Calculated properties

When HgS (zinc blende, F-43m) is measured, the electron mass is 0.05 m_e. According to mBJ, mercuric sulfide (No. 186) has a CBM effective mass of 0.09 m0.
According to LDA, cubic strontium fluoride (-2% biaxial strain in the (110) plane) has a theoretical energy gap of 7.0 eV.
Experiment gives Ga0.5In0.5As (alloy, F-43m) a band gap of 0.72 eV (polycrystal, 300 K, direct, n = 5e16 to 2.5e18 cm-3, photoconductivity). According to PBE+SOC, InGaAs2 (No. 156) (at 6 GPa) has a theoretical energy gap of 0.0 eV.
In experiments on Sb2Se3 (Pnma), the volume is 27.09 Å³/atom (diffraction). According to PBE+D3, antimony(III) selenide (No. 62) has a volume of 28 Å^3/atom.
At the PBEsol level, Ga4AlPAs4 (R3m) (-1% biaxial strain in the (0001) plane) shows an E_strained − E_unstrained of 2.458 meV atom⁻¹ and an avg. in-plane stress (+ = tension) of -1.704 GPa.
According to HSE06, Na4CuPdF8 (No. 2) has a theoretical energy gap of 3.5 eV.
According to PBE+D3(BJ), TaAlF5 (No. 71) (+1.5% biaxial strain in the (001) plane) has a N(E) within ~0.2 eV of E_F of 1.068 states/eV per atom, an E_strained − E_unstrained of 2.658 meV atom⁻¹ and an avg. in-plane stress (+ = tension) of 2.036 GPa.
According to PBEsol, Pb2HfTiS6 (No. 38) has a CBM effective mass of 0.44 m0.
According to PBEsol, HfVTiN3 (No. 164) (P-3m1 order with 0% unlike pairs) has a N(E) within ~0.4 eV of E_F of 0.501 states/eV per atom and an energy per atom referenced to the P3m1 atomic arrangement of 4.015 meV atom⁻¹.
According to GLLB-SC, Li2NbTaO6 (No. 146) (remark: doubtful) has a m_h* (harmonic average over directions) of 2.055 m0.
According to LDA, a two-dimensional (2D) nanosheet of GST124 has an ionisation energy of 5.1 eV.
At the PBE level, Hf3Ta (No. 25) (remark: doubtful: it includes the strain energy of another functional's geometry) shows an E_form of 0.1 eV per atom.
At the PBEsol level, barium triselenide (No. 113) shows a lowest zone-center optical phonon frequency (negative if imaginary) of 59.12 cm-1.
According to PBE, Hg4CBr4 (I4/mmm) has a ρ of 8.921 g/cm^3, an average nearest-neighbor distance of 2.729 Å, a lattice parameter a of 5.060 Å, a unit-cell parameter c of 16.49 Å and an avg. 1NN shell distance (Hg site) of 2.488 Å.
According to PET-OMat-S (machine-learned potential), Fe3CoPdNi (P4mm) has a volume of 12 Å^3/atom.
According to LDA, GeSi5 (No. 12) has a ρ of 2.927 g/cm^3, an average nearest-neighbor distance of 2.343 Å, a lattice parameter a of 19.90 Å, a lattice constant b of 3.834 Å, a unit-cell parameter c of 6.336 Å and an angle β between the conventional lattice vectors a and c of 90.01 deg.
According to r2SCAN+rVV10, SnGeSeTe (No. 26) (-1% biaxial strain in the (100) plane) has a m_h* (harmonic average over directions) of 0.282 m0, an E_strained − E_unstrained of 0.993 meV atom⁻¹ and an avg. in-plane stress (+ = tension) of -0.489 GPa.
At the LDA level, defect chalcopyrite CdAl2Te4 (No. 82) (+3% biaxial strain in the (001) plane) shows a theoretical lowest direct bandgap of 1.566 eV.
At the WC level, bixbyite-type vanadium trioxide shows a magnetic moment of 0.8 μB/atom.
According to PBEsol, karrooite (magnesium dititanate) (No. 63) (at 5 GPa) has a m_h* (harmonic average over directions) of 1.017 m0.
According to SevenNet-l3i5+D3(BJ) (machine-learned potential), LiBiO2 (No. 166) has a lowest zone-center optical phonon frequency (negative if imaginary) of -94.60 cm-1.
At the LDA level, SnPbHf2O6 (No. 38) (+1% biaxial strain in the (010) plane) shows a CBM effective mass of 0.34 m0.
According to PBE, ZrNbN2 (No. 123) has an elastic constant C13 of 132.3 GPa, an elastic constant C33 of 550.5 GPa, an elastic constant C44 of 110.4 GPa, a polycrystalline Poisson's ratio ν (Hill average) of 0.281, a longitudinal sound velocity v_l (polycrystalline) of 7.770 km/s and a S-wave velocity of the polycrystalline material of 4.291 km/s.
At the r2SCAN level, SnGe3Si2N8 (Pm) shows a volume of 12 Å^3/atom.